Simulation summary

## Pt₂Ta [Cmcm, #63], (131) slab
r²SCAN results
electron work function: 5.0 eV

## F₈H₁₆HgIn₅O₁₆PbTl [P-1, #2]
HSE06+D3 results
theoretical band gap with SOC: 2.69 eV
mass density: 5.24 g/cc
ΔE vs. competing phases: 39 meV atom⁻¹

## α-GeSe [Pnma]
r²SCAN results
K_0: 23 GPa
expt.: bulk modulus = 37.9 GPa

## Cs₂H₆KLu [Fm-3m, #225]
r2SCAN+U ΔSCF, scaled to measurement results
predicted lowest Ce³⁺ 4f → 5d excitation energy: 2.15 eV

## Li₂Mg₃Mo₅N₁₀ [R3m, #160]
r²SCAN results
modulus of rigidity: 118 GPa
E-modulus: 300 GPa

## KSn6Ge24MoTe32 [R3m], (10-11) surface
r2SCAN+rVV10 results
surface formation energy: 0.3 J m⁻²

## Al₃BN₄ [Pmn2₁, #31]
r²SCAN results
r2SCAN electronic dielectric constant: 4.40

## C₂MoV [P6₃/mmc, #194]
r²SCAN results
magnetic moment: 0.0 μB per atom

## Cu₂O₄Sr [Pbcm, #57], (100) slab, slab: large
the study of adsorption in HSE06 (starting from r2SCAN's structures) results
remark: at this coverage
HSE06 adsorption energy of OH: 2.17 eV

## Al₂O₈SbTa [Imm2, #44]
r2SCAN+rVV10 results
magnetic moment: 0.0 μB per atom

## BCuS₂ [Cmc2₁, #36], (100) slab
r2SCAN+rVV10 results
ionization potential (IP): 5.2 eV

## B₇Mo₂Ni₂₁ [Fm-3m, #225], (100) slab
r²SCAN results
surface formation energy: 2.5 J m⁻²